How well do first-principles methods describe KFe(CO)3(CN)3 (R-3)?

Volume. Experiment gives 18.49 Å³/atom (293 K, diffraction). Calculations give 17.11 Å³/atom with r²SCAN+rVV10.